* CsCl-type FeTi: DFT-PBE cell volume per atom 12.9 Å³ per atom; vs measured: volume = 13.18 Å³/atom (diffraction)
* orthorhombic Ga2Co3Zr3Si [No. 38]: DFT-PBE cell volume per atom 15.3 Å³ per atom
* DyFe15O24 [R3m]: r2SCAN+U ΔHf -1.77 eV atom⁻¹
* hexagonal Be4Lu2O [No. 187]: DFT-r2SCAN K0 97 GPa
* trigonal Ag3KTe2 [No. 150]: r2SCAN+rVV10 calculated energy band gap 1.15 eV
* tetragonal CrRbCl2 [No. 123]: r2SCAN+U calculated minimum vertical gap between the valence and conduction bands 2.46 eV
* triclinic Pb3C12ClF5 [No. 1]: DFT-HSE06 calculated minimum vertical gap between the valence and conduction bands 0.15 eV
* LiGe4P3 [Amm2]: DFT-PBE magnetic moment per atom 0.00 Bohr magnetons per atom